Simulation summary

Q: What does PET-OMAD-S (machine-learned potential) give for InAg2Zr (space group Fm-3m)?
A: The G_Hill is 26.71 GPa, the isotropic Young's modulus in the Voigt–Reuss–Hill (VRH) scheme is 74.03 GPa, the elastic stiffness c11 is 117.4 GPa, the elastic stiffness c12 is 103.2 GPa, the elastic stiffness c44 is 59.30 GPa and the polycrystalline Poisson's ratio ν (Hill average) is 0.386.

Q: What does LDA give for a neutral Cd-on-Mg antisite in Cs2MgCdBi2 (space group P-4m2) (24-atom cell, from the pure elements) (remark: doubtful: it includes the strain energy of another functional's geometry)?
A: The defect formation enthalpy ΔHf is 0.83 eV.

Q: What does rVV10 give for a two-dimensional (2D) nanosheet of Pt3Zr2Se10 (space group C2/m) (2-layer slab)?
A: The E_vac − E_VBM is 5.35 eV.

Q: What does rVV10 give for a neutral Te vacancy (next to 1 In) in InBiTe3 (space group P-1) (30-atom simulation cell, with respect to the elemental phases)?
A: The defect formation enthalpy ΔHf is 0.46 eV.

Q: What does r²SCAN give for the NiPdPtMo(110) surface (space group P4mm) (film 7.7 angstroms in thickness)?
A: The E_vac − EF is 4.83 eV.

Q: What does r²SCAN give for TaWMo2 (space group Immm)?
A: The calculated electronic band gap is 0.00 eV.

Q: What does r²SCAN give for a neutral Au vacancy (12-fold site) in Au3Ni (space group P4/mmm) (calculated in a cell of 32 atoms)?
A: The mean outward relaxation of the nearest neighbours around the defect is -0.050 Å and the largest displacement of a host atom is 0.073 Å.

Task: estimate the r2SCAN+SOC result for WP2 (space group C2/m).
Answer: mean density of states in a window of roughly ±0.4 eV centred on EF 0.296 states/eV per atom

Q: What does HSEsol give for Cd replacing Au in delta-SnAu (on 1 of 16 sublattice sites) (remark: doubtful)?
A: The mean density of states in a window of roughly ±0.4 eV centred on EF is 0.296 states/eV per atom.

Task: estimate the PBEsol+DMFT result for the V2TiN(100) surface (space group P4/nmm) (film 6.0 angstroms in thickness).
Answer: calculated electronic band gap 0.00 eV

Q: What does HISS give for TlK (space group P6_3/mmc)?
A: The calculated gap between the highest occupied and lowest unoccupied levels is 0.000 eV.

Q: What does PBEsol give for a neutral Te vacancy in ordered HgS0.5Te0.5 (space group I-42d) (32-atom simulation cell, with respect to the elemental phases)?
A: The defect formation enthalpy ΔHf is 1.36 eV.

Q: What does WC give for Mo3Ta2 (space group R-3m)?
A: The mean density of states in a window of roughly ±0.4 eV centred on EF is 0.507 states/eV per atom.

Q: What does r²SCAN give for Cl replacing O (next to 2 Zr) in TaZr2Ba3O9 (space group P-3m1) (on 1 of 18 sublattice sites)?
A: The mean density of states in a window of roughly ±0.4 eV centred on EF is 0.218 states/eV per atom.

Q: What does HSE06 give for the (100) surface of RhAg2Zn5 (space group I4/mmm) (7.8 Å film)?
A: The E_vac − EF is 4.29 eV.

Q: What does PBEsol give for Si substituting for Ga (site 1 of 2) in Ga2Al3P5 (space group R3m) (25% Si) (remark: doubtful)?
A: The calculated largest energy gap near the Fermi level is 0.260 eV.

Q: What does r2SCAN+SOC give for a neutral Au vacancy in Ga2ZnAuSr (space group I-4m2) (25-atom simulation cell, with respect to the elemental phases) (remark: doubtful: it includes the strain energy of another functional's geometry)?
A: The defect formation enthalpy ΔHf is 1.46 eV.

Q: What does HSE06 give for a slab cut parallel to the (001) plane of La4GeSb (~9 Å thick, indexed on the ordered crystal's axes, outermost Sb replaced by Bi)?
A: The mean density of states in a window of roughly ±0.2 eV centred on EF is 0.917 states/eV per atom.

Experimentally, V2ZnO6 (C2) has a density of 4.38 g/cm³ (single crystal, X-ray density).
Q: What does PBEsol give for V2ZnO6 (space group Amm2)?
A: The lattice parameter a is 5.136 Å, the b is 5.359 Å, the c lattice constant is 9.691 Å, the density is 3.278 g/cm³, the mean NN distance is 1.746 Å and the closest atom–atom distance is 1.574 Å.

Q: What does PBEsol give for GaNa3I4 (space group I4/mmm)?
A: The mh* (harmonic average over directions) is 0.308 m0, the G_Hill is 9.17 GPa, the isotropic Young's modulus in the Voigt–Reuss–Hill (VRH) scheme is 23.53 GPa, the elastic stiffness c11 is 41.61 GPa and the elastic stiffness c12 is 6.23 GPa.

Q: What does PET-OMAD-S (machine-learned potential) give for Pb6Se5Te (space group P-3m1)?
A: The G_Hill is 21.70 GPa, the isotropic Young's modulus in the Voigt–Reuss–Hill (VRH) scheme is 56.30 GPa, the elastic stiffness c11 is 75.37 GPa, the elastic stiffness c12 is 24.55 GPa, the elastic stiffness c13 is 39.51 GPa and the elastic stiffness c33 is 58.75 GPa.

Task: estimate the LDA result for a neutral P vacancy in LaSrPSe (space group R3m) (calculated in a cell of 28 atoms) (remark: doubtful).
Answer: maximum local spin moment 0.011 Bohr magnetons

In the lab, bulk AgCd2GaS4 (Pmn21) shows a band gap of 2.28 eV (single crystal, 297 K, optical absorption edge).
Q: What does HSE12 give for the (100) surface of AgCd2GaS4 (space group I-42m) (11.5 Å film)?
A: The calculated electronic band gap is 2.52 eV.

Q: What does HSE06 give for Ga replacing Fe in FeLiPO4 (space group Cmcm) (on 1 of 4 sublattice sites) (remark: doubtful)?
A: The calculated largest energy gap near the Fermi level is 1.003 eV.

In the lab, undoped SnHgCu2S4 (I-42m) shows a band gap of 0.83 eV (powder, UV/Vis/NIR diffuse reflectance).
Task: estimate the HISS result for Ti replacing Sn in velikite (SnHgCu2S4) (on 1 of 4 sublattice sites).
Answer: calculated largest energy gap near the Fermi level 1.744 eV and calculated gap between the highest occupied and lowest unoccupied levels 1.744 eV

Q: What does HSE06 give for a neutral Ag antisite on the Sb site in SnAg2SbTe4 (space group P2/m) (calculated in a cell of 32 atoms)?
A: The mean density of states in a window of roughly ±0.4 eV centred on EF is 0.301 states/eV per atom.

Q: What does PBEsol+DMFT give for corundum-type V2O3 (space group R-3c)?
A: The maximum dynamically screened moment of a d shell in the paramagnetic state is 1.618 Bohr magnetons, the instantaneous d-shell moment (maximum over sites) is 2.059 Bohr magnetons and the ratio of the quasiparticle effective mass to the band mass is 4.866.

Q: What does HSE06 give for a neutral O interstitial in MgAu6In (space group P-6m2) (24-atom cell, from the pure elements) (remark: doubtful: it includes the strain energy of another functional's geometry)?
A: The defect formation enthalpy ΔHf is 0.11 eV.

Q: What does PBEsol give for Cu replacing Ni (site 2 of 2) in V2Ni3O8 (space group Cmce) (on 1 of 6 sublattice sites)?
A: The maximum local spin moment is 1.446 Bohr magnetons.

Q: What does PBEsol give for Ge replacing As in Cu3Fr3As2 (space group R-3m) (on 1 of 8 sublattice sites) (remark: doubtful: the moment doesn't fit the electron count, so bands are partly filled on this k-mesh)?
A: The total magnetic moment per cell is 0.750 Bohr magnetons and the maximum local spin moment is 0.099 Bohr magnetons.

Task: estimate the HISS result for Sn2WTi7C4P2 (space group Aem2) (far configuration).
Answer: mean density of states in a window of roughly ±0.4 eV centred on EF 0.318 states/eV per atom

Q: What does r²SCAN give for a neutral Sn vacancy in SnLa4SbSe2 (space group P2/m) (calculated in a cell of 32 atoms)?
A: The mean density of states in a window of roughly ±0.4 eV centred on EF is 0.459 states/eV per atom.